Computed values

wurtzite Si0.5Ge0.5, (0001) in-plane biaxial strain of -1.6%
functional: GW (G₀W₀@PBE)
calculated band gap: 0.87 eV
measured: Si0.5Ge0.5 (alloy, amorphous): optical gap = 1.43 eV (film, hydrogenated a-Si,Ge:H, about 50 at.% Ge, magnetron sputtered, Tauc plot)

tetragonal PbFBr (P4/nmm)
functional: HSE06
calculated band gap: 3.54 eV

tetragonal GaBP2 (P-4m2)
functional: HSE06
calculated band gap: 1.11 eV

face-centered cubic iridium, at a pressure of 2.5 GPa
functional: rev-vdW-DF2
calculated band gap: 0.00 eV
measured: Ir (Fm-3m) at ambient pressure: band gap = 0 eV (a metal, no gap)